First-principles data

Calculations on BiCuS2 [Pnma] with PBE yield a lattice constant a of 6.295 Å, a cell length b of 3.956 Å, a lattice parameter c of 14.48 Å, a density of 6.200 g/cm^3, an average distance from each atom to its closest neighbor of 2.389 Å and a shortest Bi nearest-neighbour distance of 2.602 Å. In experiments on it, a = 6.134, b = 3.911, c = 14.548 Å (diffraction, on the paper's own axes) and the density is 6.38 g/cm³ (emplectite). With PBE+U, we obtain for Mn2ReO6 [P4_2/mnm] a lattice constant a of 4.666 Å and a lattice parameter c of 9.358 Å.